## A15 V3Si [Pm-3n], +1% biaxial strain in the (111) plane
DFT-r2SCAN results
volume: 12.9 Å³/atom
experiment: unstrained V3Si (Pm-3n): volume = 13.24 Å³/atom (diffraction)

## Pb2SnTiO6 [P4/mmm]
DFT-PBEsol results
calculated band gap: 1.83 eV

## CMoN3TaV2 [P3m1, trigonal], +2.4% biaxial strain in (0001), no Poisson relaxation
DFT-PBEsol results
density of states at the Fermi level: 0.293 states/eV per atom

## CdMnTe2 [R-3m, rhombohedral]
DFT-PBE results
volume: 26.5 Å³/atom